Computed values

In2CoNiSb2 [R3m], -0.5% biaxial strain in the (10-10) plane
functional: hybrid DFT (HSE06)
mean atomic volume: 19.3 Å^3/atom

tetragonal Al2BP3 [I-4m2], +6.75% shear deformation between [001] and [110]
functional: DFT (LDA)
ΔE vs. the undeformed cell: 17.17 meV/atom
shear stress: 4.802 GPa

triclinic Ba2Br5ClInTl [P1]
functional: DFT (r2SCAN)
static k value: 11.3

rhombohedral AlLiO6Sn2 [R3]
functional: DFT (PBEsol)
Hill shear modulus: 89.83 GPa
aggregate Young's modulus Y (VRH): 222.4 GPa
C11: 283.7 GPa
C12: 101.6 GPa
C13: 70.09 GPa

GeTiO4 [P21/c], on the lattice of GeSiO4
functional: PBEsol0+SOC
calculated direct band gap: 4.640 eV

Ca2Pd3Ga [R-3m]
functional: DFT (PBEsol)
ΔE_f: -0.79 eV atom⁻¹

orthorhombic Al3NP2 [Imm2]
functional: SevenNet-0+D3(BJ) (machine-learned potential)
mean atomic volume: 16.4 Å^3/atom

cubic CdTe
functional: DFT (LDA)
calculated VBM–CBM gap: 0.68 eV
experiment: band gap 1.44 eV

anatase-type O2Sn
functional: PET-OMat-S (machine-learned potential)
orientation-averaged phonon thermal conductivity at 300 K: 18.46 W/m-K
phonon thermal conductivity perpendicular to the c-axis at 300 K: 19.29 W/m-K
c-axis phonon thermal conductivity κ_ph at T = 300 K: 16.81 W/m-K
isotropic average of the lattice thermal conductivity tensor at 300 K in the absence of isotopic disorder: 18.89 W/m-K
experiment: O2Sn (P42/mnm): thermal conductivity 30.3 W/(m K) (ceramic, 311 K, 98% O2Sn, bulk density 6.62 g/cm3), thermal conductivity 98 W/(m K) (along c, 300 K); O2Sn (rutile, P42/mnm): thermal conductivity 55 W/(m K) (in the basal plane)

orthorhombic AsGa3In2P4 [Imm2]
functional: PET-OMat-S (machine-learned potential)
bulk modulus K: 65 GPa

Li2Ag2TiS4 [I-42m]
functional: rev-vdW-DF2
mean atomic volume: 20.6 Å^3/atom

monoclinic ClSbSe [C2/m], +2% isotropic strain within the (100) plane
functional: HSE06+D3
maximum first-shell Se–neighbour separation r_max: 2.781 Å

orthorhombic ordered Sn0.5Ge0.25Si0.25 [I2_12_12_1]
functional: hybrid DFT (HSE06)
remark: doubtful: the gap is so narrow that the bands may be inverted
directionally averaged hole effective mass (harmonic mean): 0.056 m_e

trigonal S2Se4V3 [P-3m1]
functional: TM
net magnetization: 0.31 μB per atom

trigonal AlGaSSe [P3m1]
functional: r2SCAN+D3(BJ)
ΔE_f: -0.86 eV atom⁻¹

monoclinic BaCa2O5Sr2 [C2/m]
functional: DFT (r2SCAN)
static k value: 25.5

rhombohedral Al4CuO8Sc [R3m]
functional: r2SCAN+D3(BJ)
static k value: 10.1

tetragonal GaGe [P4/nmm]
functional: HSE12s
average DOS within approximately ±0.2 eV of the Fermi level: 0.396 states/eV per atom

AlAsO4 [P21], on the lattice of AlPO4
functional: HISS+SOC
calculated direct band gap: 7.657 eV

rhombohedral NiSi2Sr [R3m]
functional: DFT (PBEsol)
average DOS within approximately ±0.2 eV of the Fermi level: 0.383 states/eV per atom
average v_F: 4.296 10⁵ m/s
Hill shear modulus: 44.25 GPa
aggregate Young's modulus Y (VRH): 113.1 GPa
C11: 175.1 GPa
C12: 80.04 GPa

hexagonal KLaO2 [P6_3/mmc]
functional: optPBE-vdW
C33: 100.3 GPa
C44: 18.34 GPa
ν_VRH: 0.288
aggregate compressional wave velocity V_P: 4.923 km/s
v_t (polycrystal): 2.687 km/s
Debye temperature from elastic constants: 334.5 K

BaCaBiH [P-6m2]
functional: hybrid DFT (HSE06)
calculated VBM–CBM gap: 1.08 eV

Si [C2/m], +1% uniaxial strain along [100]
functional: spline MEAM (force field)
ΔE vs. the undeformed cell: 0.642 meV/atom
uniaxial stress (tension positive): 1.028 GPa

tetragonal AsIn2N [P4/mmm], at p = 8 GPa
functional: DFT (LDA)
softest optical mode frequency at q = 0 (negative if unstable): -139.5 1/cm